Ga2S5Sn2 (space group Pna2_1, No. 33) by B3LYP → computed minimum direct band gap 3.15 eV
scheelite-type CaMoO4 (space group I41/a) by AM05 → K_0 75 GPa [experiment: bulk modulus 81 GPa (powellite, single crystal, 298 K, adiabatic)]
calcite-type gallium borate by DFT (r2SCAN) → formation energy from the elements -2.3 eV per atom
cesium silver bismuth chloride double perovskite by AM05 → elastic constant C33 36.4 GPa, elastic constant C44 8.0 GPa, elastic constant C66 8.0 GPa [experiment: C44 8.6 GPa (give or take 1, at 293 K, by Brillouin light scattering, on a single crystal)]